Computed values

Q: What does r2SCAN give for SrInB2O6 [R-3]?
A: The volume is 12.5 Å³ per atom.

Q: What does BEEF-vdW give for Hf2Ti2O [P4/mmm]?
A: The volume is 16.3 Å³ per atom.

Q: What does r2SCAN give for ordered PbS0.5Te0.5 [R-3m]?
A: The volume is 30.5 Å³ per atom.

Q: What does r2SCAN give for CuAuIn2 [P4/mmm] (external pressure of 10 GPa)?
A: The volume is 17.2 Å³ per atom.

Task: estimate the optPBE-vdW result for NiCu2 [I4/mmm].
Answer: volume 11.7 Å³ per atom

Q: What does PBEsol give for CaInAlGe2 [P3m1]?
A: The volume is 22.8 Å³ per atom.

Task: estimate the r2SCAN result for B4PAsSb2 [Amm2].
Answer: volume 15.3 Å³ per atom

Q: What does MACE-MPA-0+D3(BJ) (machine-learned potential) give for HfZrBr8 [P2]?
A: The volume is 32.0 Å³ per atom.

Task: estimate the PBEsol result for La2CoSn [R3m].
Answer: volume 23.9 Å³ per atom

Q: What does r2SCAN give for In5B2PSb6 [R3m]?
A: The volume is 28.8 Å³ per atom.

Task: estimate the MACE-MPA-0 (machine-learned potential) result for Zr2MoPd [P4/mmm].
Answer: volume 18.5 Å³ per atom

Task: estimate the optB88-vdW result for Ca2CuO3 [Immm] (-3% uniaxial strain along [100]).
Answer: volume 12.4 Å³ per atom
In experiments on unstrained Ca2CuO3 (Immm), the volume is 12.56 Å³/atom (diffraction).

Q: What does PBEsol give for Mg2ZnCdTi2O8 [Imm2]?
A: The volume is 11.2 Å³ per atom.

Q: What does r²SCAN+D3(BJ)-ATM give for ordered Cs0.5K0.5CdAs [C2/m]?
A: The volume is 31.8 Å³ per atom.

Task: estimate the MACE-MPA-0 (machine-learned potential) result for ordered ZrSi0.5Ge0.5Te0.5Se0.5 [Pmm2] (remark: doubtful: it relaxed to a cell whose proportions differ from the given one's by over 8%).
Answer: volume 20.1 Å³ per atom

Task: estimate the OFR2 result for elpasolite-type Cs2KAgF6.
Answer: volume 19.0 Å³ per atom
As measured, it has a volume of 19.31 Å³/atom (diffraction).